Calculated properties

Calculations on Ag4V2O7 (No. 61) with revPBE+D3 yield a heat of formation of -1.15 eV per atom. With r²SCAN0, we obtain for marcasite-type RuAs2 (No. 58) a lattice parameter along the a axis of 5.384 angstrom, a cell length b of 6.161 angstrom and a unit-cell parameter c of 2.964 angstrom. In the lab, it shows a = 5.428, b = 6.183, c = 2.969 Å (diffraction, on the paper's own axes). Calculations on K2AgVS4 (No. 70) (cell and ions relaxed in r2SCAN+rVV10) with r²SCAN0 yield a theoretical minimum direct band gap of 3.29 eV. With HSE06+D3, we obtain for monoclinic CuF2 a theoretical VBM–CBM gap of 4.67 eV. With PBE, we obtain for half-Heusler LuPtBi (No. 216) a longitudinal sound velocity of 3.37 km s⁻¹, a shear sound velocity of 1.77 km s⁻¹ and a Debye temperature T_D of 202 K. In experiments on it, the Debye temperature is 190 K (cubic half-Heusler, calorimetric, specific heat). Calculations on kyawthuite (BiSbO4) with revPBE+D3 (remark: of the electrons alone, at long wavelengths) yield an optical index n of 2.37 and a birefringence of 0.117. With PBEsol, we obtain for CsSmGeSe4 (No. 19) (remark: 4f levels left out) a theoretical VBM–CBM gap of 1.57 eV. In experiments on it, the band gap is 2.2 eV. With MS2, we obtain for L12 YPt3 (Pm-3m) a heat of formation of -0.96 eV per atom. Experimentally, it has a formation enthalpy of -347.6 kJ/mol (direct synthesis calorimetry). With revTPSS, we obtain for hcp Er a compression modulus of 46 GPa. In experiments on it, the bulk modulus is 41.1 GPa. With HSEsol, we obtain for alpha-NbO2 a V/N of 11.4 Å³/atom. Experiment gives NbO2 (I41/a) a volume of 11.69 Å³/atom (diffraction). Calculations on BaFe2Se3 (No. 62) with vdW-DF2 (remark: in its own antiferromagnetic order) yield a magnetization M of 0.00 μB per atom. Calculations on Heusler Ru2MnGa (Fm-3m) with AM05 yield a spin magnetic moment μ_S on the manganese atom of 2.49 μB. Calculations on alpha-Sc with r²SCAN0 yield a compression modulus of 62 GPa. In experiments on Sc (P63/mmc), the bulk modulus is 57 GPa (293 K, adiabatic). Calculations on alpha-Mn2O3 (No. 61) with BEEF-vdW, with its ensemble's spread yield a heat of formation of -1.73 eV per atom. Experimentally, it has a formation enthalpy of -958 kJ/mol (orthorhombic). Calculations on Cu3CdTi4O12 (No. 204) with PBE yield a lattice parameter along the a axis of 7.453 angstrom. When it is measured, a = 7.384 Å (ceramic). Calculations on C54 TiSi2 (No. 70) with revPBE yield a stiffness matrix element C33 of 386 GPa, a stiffness matrix element C44 of 69.9 GPa and a stiffness matrix element C66 of 110 GPa. Calculations on Li3NiCoMnO6 (C2) with r²SCAN+D4 yield a spin magnetic moment μ_S on the nickel atom of 1.60 μB and a spin magnetic moment μ_S on the manganese atom of 2.54 μB. Calculations on forsterite (Mg2SiO4) (No. 62) with LDA yield a V/N of 10.0 Å³/atom. Experiment gives it a volume of 10.37 Å³/atom (298 K, diffraction). Calculations on KV2O4(IO3)3 (No. 46) with MS2 yield a theoretical minimum direct band gap of 1.74 eV. Calculations on defect chalcopyrite ZnGa2Se4 (structure relaxed at the r²SCAN level) with G0W0 from r²SCAN yield a theoretical minimum direct band gap of 2.90 eV. Experiment gives ZnGa2Se4 (I-4) a band gap of 2.2 eV (defect chalcopyrite, 298 K, approximate). With HSEsol, we obtain for L12 Cu3Au a V/N of 12.9 Å³/atom. Experiment gives it a volume of 13.08 Å³/atom (diffraction). Calculations on orthorhombic GdMnO3 with PBE yield a theoretical VBM–CBM gap of 0.56 eV. In the lab, it shows an optical gap of 1.2 eV (roughly, taken as an indirect gap, at an unstated temperature, from a Tauc plot of absorption, on a sol-gel sample). With r²SCAN, we obtain for Pd2MnSn (No. 225) a V/N of 16.4 Å³/atom. In the lab, Pd2MnSn (Fm-3m) shows a volume of 16.25 Å³/atom (diffraction). With MS2, we obtain for LaSbS2Br2 (No. 14) a V/N of 28.9 Å³/atom. In the lab, LaSbS2Br2 (P21/c) shows a volume of 28.48 Å³/atom (diffraction).